First-principles data

| Compound | Symmetry | Case | measured | Theory | Remark | Highest zone-center phonon frequency [cm-1] |
|---|---|---|---|---|---|---|
| MgCa3O4 | P-43m | on the lattice of MgCd3O4 | - | r²SCAN | without LO-TO splitting | 521 |
| Ba2SeH2 | I4/mmm | -1% biaxial strain in the (100) plane | - | r²SCAN | without LO-TO splitting | 869 |
| Al3As2Sb | No. 119 | - | - | r²SCAN | without LO-TO splitting | 375 |
| AlInMgTe4 | No. 82 | ε_[100] = +1%, uniaxial | - | r²SCAN | without LO-TO splitting | 317 |
| KAuF6 | R-3 | - | - | SevenNet-0+D3(BJ) (machine-learned potential) | without LO-TO splitting | 554 |
| Ag7Ir | No. 225 | -1.5% (001) biaxial strain | - | r²SCAN | without LO-TO splitting | 188 |
| stannite CdCu2Se4Sn | - | ε_[001] = +1.5%, uniaxial | - | r²SCAN | without LO-TO splitting | 227 |
| MnTi3 | No. 71 | - | - | MACE-MPA-0 (machine-learned potential) | without LO-TO splitting | 226 |
| ordered ZnS0.5Te0.5 | No. 156 | - | - | Stillinger-Weber (force field) | without LO-TO splitting | 439 |
| Sr2CdSb2 | Cmc21 | +0.5% uniaxial strain along [001] | - | GGA-PBEsol | without LO-TO splitting | 153 |
| NiSi2 | Fm-3m | +1.2% biaxial strain in the (111) plane | - | GGA-PBEsol | without LO-TO splitting | 332 |
| SrNi2As2 | I4/mmm | +3% biaxial strain in the (100) plane | - | HSE | without LO-TO splitting | 233 |
| AuCuLiPSe4 | No. 82 | ε_[001] = +1.5%, uniaxial | - | HSE | without LO-TO splitting | 415 |
| Zn2Pb3Te5 | I-4m2 | on the lattice of Zn2Hg3Te5 | - | PET-OMAD-S+D3(BJ) (machine-learned potential) | without LO-TO splitting | 253 |
| Ca4GeTe5 | No. 79 | - | - | GGA-PBEsol | without LO-TO splitting | 186 |
| Li2In2S3Se | C2 | - | - | GGA-PBEsol | without LO-TO splitting | 375 |
| NaLi2Bi | R3m | - | - | SG4 | without LO-TO splitting | 368 |
| EuAs2O4I | P4/mmm | - | - | MACE-MPA-0 (machine-learned potential) | without LO-TO splitting | 463 |
| AlAs2In5Sb4 | No. 156 | - | - | PET-OMat-S (machine-learned potential) | without LO-TO splitting | 328 |
| hexagonal BN | - | 8 GPa | BN (hexagonal, P63/mmc) at ambient pressure: highest zone-centre phonon = 1370 cm⁻¹ (Lorentz oscillator parameters from literature infrared data) | rev-vdW-DF2 | without LO-TO splitting | 1372 |
| Cd2GeP4Si | No. 82 | - | - | r²SCAN | without LO-TO splitting | 462 |
| ClPSe | No. 11 | - | - | LDA | without LO-TO splitting | 392 |
| elpasolite Cs2CuF6K | - | -1.6% (111) biaxial strain | - | GGA-PBEsol | without LO-TO splitting | 479 |
| Ba2CaO3 | No. 15 | +3.6% shear deformation between [001] and [010] | - | r²SCAN | without LO-TO splitting | 565 |